Simulation summary

## Fe2NiSi in F-43m, at 20 GPa
MS2 results
net magnetic moment μ: 1.21 μB per atom
experimental value: Fe2NiSi (inverse Heusler, Hg2CuTi type, F-43m) at ambient pressure: saturation moment per atom 1.025 μB (SQUID magnetometry)

## La2TiGaO6 in P4/mmm
DFT-PBE results
net magnetic moment μ: 0.05 μB per atom

## monoclinic K2V4O9 in C2/m
PBE+U results
net magnetic moment μ: 0.27 μB per atom

## monoclinic copper diselenite (CuSe2O5) in C2/c, -0.75% biaxial strain in the (010) plane
r2SCAN+D3(BJ) results
remark: not the ground state; doubtful
net magnetic moment μ: 0.12 μB per atom